Calculated properties

According to PET-MAD-S 1.6 (machine-learned potential), rhombohedral strontium nitride fluoride [R-3m, #166] has a lowest Γ-point phonon frequency excluding acoustic modes (imaginary reported as negative) of 109.0 1/cm.
According to GGA-PBEsol, alpha-quartz silica(0001) surface (film thickness 16.4 Å) has an E_vac − E_CBM of 4.6 eV. When SiO2 (phase not stated) is measured, the electron affinity is 0.9 eV.
According to GGA-PBE, La substituting for Cd (La_Cd) in trigonal CdZn2O3 [P3m1, #156] (1-in-4 replacement) has an a-axis lattice constant of 3.400 angstrom, a c-axis lattice parameter of 8.524 angstrom, an average nearest-neighbor distance at the 4-coordinate dopant site of 2.271 angstrom and a relative change in mean atomic volume of 2.871 %.
At the GGA-PBEsol level, trigonal ordered Ta0.5Nb0.5N(10-10) surface [P-3m1, #164] (film thickness 5.0 Å) shows a specific surface energy of 2.3 J m-2.
At the PW91 level, the (0001) surface of β-Ge3N4 [P63/m] (6.2 Å film) shows an IP of 6.1 eV.
According to optB88-vdW, a neutral Lu vacancy in LuH2 [I4/mmm] (under -2% of biaxial strain in the (001) plane, 24-atom cell, H-rich) (remark: doubtful: it includes the strain energy of another functional's geometry) has a defect formation energy of 1.0 eV.
At the GGA-PBE level, monoclinic Li3PSe3S [Cm, #8] shows a directionally averaged hole effective mass (harmonic mean) of 1.114 m0 and an enthalpy of mixing ΔH_mix from the I-42m end members Li3PS4 and Li3PSe4 of 1.603 meV atom⁻¹.
At the GGA-PBE level, Pb substituting for Sc (Pb_Sc) (site 2 of 3) in trigonal InSc3Al2N6 [P3m1, #156] (1-in-9 replacement) shows a computed widest DOS gap near the Fermi level E_F of 1.040 eV and a computed energy of the lowest unoccupied state relative to the highest occupied state of 0.169 eV.
According to r2SCAN meta-GGA, orthorhombic BaSrTiSnO6 [Pmmm, #47] (remark: doubtful: the cell and its end members may not have kept one structure) has an enthalpy of mixing ΔH_mix from the P4/mmm end members Ba2TiSnO6 and Sr2TiSnO6 of 2.717 meV atom⁻¹.
According to r2SCAN+rVV10, a neutral Mg vacancy (V_Mg) (site 2 of 2) in monoclinic Mg4CdZnO6 [P2/m, #10] (supercell of 24 atoms) has a total spin magnetic moment of the cell of 2 Bohr magnetons and a largest local magnetic moment (spin contribution) of 0.403 Bohr magnetons.
At the GGA-PBE level, neutral S on the Sn site (S_Sn) in stannite Cu2HgSnS4 (32-atom supercell, referenced to the pure elements) shows a defect formation energy of 2.9 eV.
According to HSE06@PBE, trigonal ordered Mg0.5Zn0.5O(11-20) surface [P3m1, #156] (film thickness 4.9 Å) has a computed minimum direct energy gap of 3.872 eV. In the lab, Mg0.5Zn0.5O (alloy, P63mc) shows a band gap of 4.5 eV (film).
At the GGA-PBEsol level, orthorhombic ordered Zr0.2Ti0.8N(001) surface [Immm, #71] (film thickness 22.7 Å) shows a specific surface energy of 2.9 J m-2.
According to PBE+rVV10L, Ag2As2S3Te3 [Cm] (remark: doubtful: it includes the strain energy of another functional's geometry) has a formation enthalpy of 0.0 eV/atom.
According to GGA-PBE, Ta3GeO8 [I-42m] (remark: doubtful) has a DOS within ~0.4 eV of E_F of 0.331 states/eV per atom.
At the DFT-LDA level, graphite (carbon) [P6_3/mmc, #194] shows a computed band gap of 0.0 eV. Measurements on it find a band gap of 0.0 eV (graphite, 0 K).
At the SevenNet-0 (machine-learned potential) level, the (11-20) surface of TaSi3C4 [P3m1] (4.7 Å film) shows a specific surface energy of 2.4 J m-2.
At the GGA-PBEsol level, α-zirconium [P6_3/mmc, #194] shows a V/N of 22 Å³ per atom. Experimentally, it has a volume of 23.28 Å³/atom (diffraction).
According to GGA-PBEsol, monoclinic PbSn [Cm, #8] has a DOS within ~0.4 eV of E_F of 0.210 states/eV per atom.
At the GGA-PBEsol level, the (010) surface of ottemannite Sn2S3 [Pnma] (3.8 Å film) shows an E_vac − E_CBM of 3.8 eV. Experimentally, Sn2S3 (Pnma) has an electron affinity of 3.56 eV (single crystal, 300 K, XPS and IPES).
According to r2SCAN meta-GGA, N substituting for O (N_O) (next to 3 Mg and 1 Zn) in orthorhombic ordered Mg0.4Zn0.6O [Imm2, #44] (10% N doping) has a total spin magnetic moment of the cell of 1 Bohr magnetons.
According to GGA-PBEsol, orthorhombic HfSnO4(010) surface [Cmmm, #65] (film thickness 13.8 Å) (remark: doubtful: it includes the strain energy of another functional's geometry) has a specific surface energy of 1.2 J m-2.
At the r2SCAN meta-GGA level, Sb substituting for Si (next to 1 C) in SnCSi6 [P-42m] (1 in 24) shows a DOS within ~0.4 eV of E_F of 0.157 states/eV per atom.
According to GGA-PBE, LiGaS2 [R3m] has an a-axis lattice constant of 3.607 angstrom, a c-axis lattice parameter of 19.57 angstrom, a density ρ of 3.179 g/cm³, an average distance from each atom to its closest neighbor of 2.436 angstrom and a closest atom–atom distance of 2.419 angstrom. In the lab, LiGaS2 (Pna21) shows a density of 2.94 g/cm³ (calculated X-ray density).